Calculations on Zn incorporated on the Ni sublattice (next to 11 Ni and 1 Si) in Ni8Si (I4/mmm, no. 139) (1-in-24 replacement) with GGA-PBEsol (remark: doubtful) yield a total magnetic moment per cell of 4.244 μB.

Calculations on the (10-10) surface of Hf5In (P-62m) (4.7 Å film) with HSE yield a mean density of states in a window of roughly ±0.2 eV centred on E_F of 1.421 states/eV per atom.

With r²SCAN, we obtain for a neutral vacancy on the In sublattice (8-fold site) in Au4In2Sb (P21/m, no. 11) (28-atom simulation cell, with respect to the elemental phases) a ΔE_f of 1.10 eV.

Calculations on Se incorporated on the N sublattice in Zr6NO (R-3, no. 148) (1-in-4 replacement) with r²SCAN yield an a of 5.700 Å, a cell length c of 15.99 Å, a doped-site bond distance d_avg, averaged over the 6 nearest neighbours of 2.552 Å and a relative change in volume per atom of 3.429 %.

Calculations on rock-salt ScS (Fm-3m) with MS-PBEl yield a calculated VBM–CBM gap of 0.00 eV. When it is measured, the band gap is 0 eV (metallic, no gap).

Calculations on Pt9AgCu2 (P4/mmm, no. 123) with GGA-PBEsol yield a mean density of states in a window of roughly ±0.4 eV centred on E_F of 0.852 states/eV per atom.

With r²SCAN, we obtain for TlAlPo2 (I4/mcm, no. 140) a calculated lowest direct band-gap energy E_dir of 0.627 eV.

With r²SCAN, we obtain for BaAu4Bi (F-43m, no. 216) (remark: doubtful) a mean density of states in a window of roughly ±0.4 eV centred on E_F of 0.318 states/eV per atom.

Calculations on the (100) face of Pd2Au5Ag2 (C2/m, no. 12) (t_film = 8.5 Å) with r²SCAN yield a γ_surf of 1.32 J/m².

Calculations on a sheet of RuI3 (R-3) (3 layers) with r2SCAN+rVV10 yield a calculated VBM–CBM gap of 0.00 eV.

Calculations on a neutral vacancy on the Ba sublattice (14-fold site) in Ba3InSe4Cl (I4/mcm, no. 140) (36 atoms per supercell) with GGA-PBEsol (remark: doubtful: the moment doesn't fit the electron count, so bands are partly filled on this k-mesh) yield a total magnetic moment per cell of 0.643 μB and a largest local spin magnetic moment μ_spin of 0.047 μB.

Calculations on Ge incorporated on the Ga sublattice in MgGaAlO4 (C2/m, no. 12) (1-in-6 replacement) with r²SCAN yield a substitution energy E_sub of 3.25 eV.

Calculations on a neutral vacancy on the Ge sublattice (site 4 of 5) in SnGe5 (P21, no. 4) (24-site supercell, μ_Sn at the Sn-rich limit) with TPSS (remark: doubtful: it includes the strain energy of another functional's geometry) yield a ΔE_f of 1.82 eV.

Calculations on the neutral H interstitial in VMn2Al5 (I4/mmm, no. 139) (32 atoms per supercell) with GGA-PBEsol yield a mean density of states in a window of roughly ±0.4 eV centred on E_F of 0.523 states/eV per atom, a spin polarization P close to the Fermi level of -30.51 %, a total magnetic moment per cell of 15.49 μB and a largest local spin magnetic moment μ_spin of 2.105 μB.

With vdW-DF3-opt2, we obtain for Pt incorporated on the Pd sublattice in ScPd2Zn3 (P6/mmm, no. 191) (doped with 16.7% platinum) a mean density of states in a window of roughly ±0.4 eV centred on E_F of 0.551 states/eV per atom.

With MS0, we obtain for the (100) face of CaRh2GeP (I4mm, no. 107) (t_film = 8.0 Å) (remark: doubtful: it includes the strain energy of another functional's geometry) a γ_surf of 1.44 J/m².

With HSE, we obtain for Pt incorporated on the Co sublattice (next to 3 Co and 5 Ni) in Y2Co5Ni5 (Pmmm, no. 47) (1-in-10 replacement) (remark: doubtful: the cells may be in different spin or electronic states, so their differences needn't come from the stated change) a mean density of states in a window of roughly ±0.4 eV centred on E_F of 0.333 states/eV per atom, a spin polarization P close to the Fermi level of -21.26 %, a total magnetic moment per cell of 21.05 μB and a largest local spin magnetic moment μ_spin of 2.188 μB.

With rVV10, we obtain for a two-dimensional structure of ScTeI (P3m1, no. 156) (1 monolayer) (remark: doubtful) an EA of 3.86 eV.

With LDA, we obtain for In incorporated on the Ga sublattice in ZnGa2SiAs4 (I-42m, no. 121) (1-in-10 replacement) (remark: doubtful: it includes the strain energy of another functional's geometry) a substitution energy E_sub of 0.36 eV.

With HSE, we obtain for the (110) surface of AlN (P42/mnm) (16.8 Å film) a γ_surf of 2.53 J/m².

Calculations on La2YNi (Pnma, no. 62) with GGA-PBEsol yield a bulk modulus K of 42 GPa.

Calculations on the (010) face of Sc2V2O7 (C2/m, no. 12) (t_film = 4.4 Å) with HSE (remark: doubtful: the cells may differ in a second way, such as a distortion that only some of them made, so their differences needn't come from the stated change) yield a calculated VBM–CBM gap of 2.15 eV.

Calculations on a two-dimensional structure of Ca2MnI6 (R-3, no. 148) (1 monolayer) with optB88-vdW yield a magnetization M of 0.56 μB per atom.

Calculations on Te2As2Se (R-3m, no. 166) with rVV10 yield a Hill shear modulus of 23.16 GPa, a VRH Young's modulus of 57.94 GPa, a C11 of 93.20 GPa, a C12 of 21.88 GPa and a C13 of 24.45 GPa.